Computed values

Calculations on PtNiAl2 (Fm-3m) with SevenNet-0 (machine-learned potential) yield a mean atomic volume of 13.4 Å³ per atom. Calculations on NbIrCo (P63/mmc) (+1.2% uniaxial strain along [11-20]) with LDA yield a mean atomic volume of 13.4 Å³ per atom. With Vashishta (force field), we obtain for WZ indium phosphide (+1.5% uniaxial strain along [1-100]) a mean atomic volume of 26.0 Å³ per atom. As measured, unstrained InP (F-43m) has a volume of 25.03 Å³/atom (diffraction). Calculations on γ′-trinickel aluminide (+2% uniaxial strain along [001]) with PBEsol yield a mean atomic volume of 11.0 Å³ per atom. With PBEsol, we obtain for La4SnSe3 (I4/mmm) a mean atomic volume of 29.0 Å³ per atom. Calculations on trigonal lithium hexafluorozirconate with HSE06 yield a mean atomic volume of 11.2 Å³ per atom. Experimentally, Li2ZrF6 (P-31m) has a volume of 11.09 Å³/atom (diffraction). Calculations on Ba4Ge3O10 (I4/mmm) (-1.5% uniaxial strain along [110]) with PBEsol yield a mean atomic volume of 12.9 Å³ per atom. With revPBE0, we obtain for BaLaS2F (P4/nmm) (-0.5% biaxial strain in the (100) plane) a mean atomic volume of 26.5 Å³ per atom. With r2SCAN, we obtain for TiMo3CN3 (Pm-3m) a mean atomic volume of 10.0 Å³ per atom. Calculations on CuAu-ordered Al0.5Ga0.5N with PET-OMat-S (machine-learned potential) yield a mean atomic volume of 11.2 Å³ per atom. With LDA, we obtain for Ca6SnO8 (Fm-3m) a mean atomic volume of 13.8 Å³ per atom. With SCAN, we obtain for zinc-blende mercury telluride a mean atomic volume of 34.1 Å³ per atom. In experiments on it, the volume is 33.70 Å³/atom (diffraction). Calculations on delta′-NbN (P63/mmc) (at 10 GPa) with PBEsol yield a mean atomic volume of 10.1 Å³ per atom. In experiments on NbN (P63/mmc) at ambient pressure, the volume is 10.55 Å³/atom (diffraction). Calculations on Zr2WMo3N6 (P312) with PET-OMat-S (machine-learned potential) yield a mean atomic volume of 10.8 Å³ per atom. Calculations on Ga4Al3P4As3 (R3m) with r2SCAN yield a mean atomic volume of 21.4 Å³ per atom. With PET-MAD-S 1.6 (machine-learned potential), we obtain for CdMg3STe3 (R3m) a mean atomic volume of 31.0 Å³ per atom. With PBEsol, we obtain for Ra2SeF2 (I4/mmm) a mean atomic volume of 25.6 Å³ per atom. Calculations on ordered Si0.5Ge0.5Cl2 (Pmn21) (+3% biaxial strain in the (100) plane) with r²SCAN+D3(BJ) yield a mean atomic volume of 30.1 Å³ per atom. Calculations on CaSn2 (Fd-3m) with HSE12s yield a mean atomic volume of 28.9 Å³ per atom. With r2SCAN, we obtain for GaAlNP (R3m) (at 6 GPa) a mean atomic volume of 14.8 Å³ per atom. Calculations on BaLaAgS3 (Cmcm) (+1.5% uniaxial strain along [001]) with HSE06 yield a mean atomic volume of 26.6 Å³ per atom. Calculations on Li3H2F (P-3m1) with r2SCAN yield a mean atomic volume of 8.0 Å³ per atom. Calculations on Zn2CdHgS3Se (Amm2) (+2.25% biaxial strain in the (100) plane) with LDA yield a mean atomic volume of 22.9 Å³ per atom. Calculations on V2Pd (C2/m) with PBEsol yield a mean atomic volume of 13.5 Å³ per atom. With N12, we obtain for SrPbP (P4/nmm) (at 3 GPa) a mean atomic volume of 27.4 Å³ per atom. Calculations on Mg3HgO4 (P4/mmm) with SevenNet-l3i5 (machine-learned potential) yield a mean atomic volume of 11.4 Å³ per atom. With r²SCAN+D3(BJ), we obtain for LaHBrI (R3m) a mean atomic volume of 27.8 Å³ per atom. Calculations on ordered In0.5Ga0.5Se (Pmn21) with PET-OMAD-S (machine-learned potential) yield a mean atomic volume of 24.0 Å³ per atom. With mBEEF, we obtain for ordered AlP0.6Sb0.4 (R3m) a mean atomic volume of 23.7 Å³ per atom. Calculations on Ba2CuSi (R3m) with r2SCAN yield a mean atomic volume of 37.3 Å³ per atom. Calculations on VRhSb (F-43m) (at 2.5 GPa) with PBEsol yield a mean atomic volume of 17.7 Å³ per atom. With HISS, we obtain for TiNbGa2As2 (P4mm) a mean atomic volume of 16.6 Å³ per atom.